C₆MoNb₂TaTi₂ (C2)
functional: rMS-RPBEl
volume: 11 A^3/atom

CoO₂Pd delafossite, under an applied pressure of 2.5 GPa
functional: SevenNet-l3i5 (machine-learned potential)
volume: 11 A^3/atom

As₄GeHgMgSi (I4̄)
functional: GGA-PBEsol
volume: 24 A^3/atom

SiC (carborundum) (C2/m), uniaxial strain ∥ [100]: -2.4%
functional: GFN1-xTB (tight binding)
volume: 11 A^3/atom
experiment: unstrained SiC (R3m): volume = 10.33 Å³/atom (diffraction)

CsHSe (P-1)
functional: MACE-MPA-0 (machine-learned potential)
remark: doubtful: it relaxed to a cell whose proportions differ from the given one's by over 8%
volume: 33 A^3/atom

I₄K₂RbTl (P2/m)
functional: HSE
volume: 47 A^3/atom

Cu₂NiSn₂ (P6̄m2)
functional: r²SCAN
volume: 16 A^3/atom

Ca₃O₄Zn (Cmmm), uniaxial strain ∥ [001]: -0.8%
functional: r²SCAN
volume: 13 A^3/atom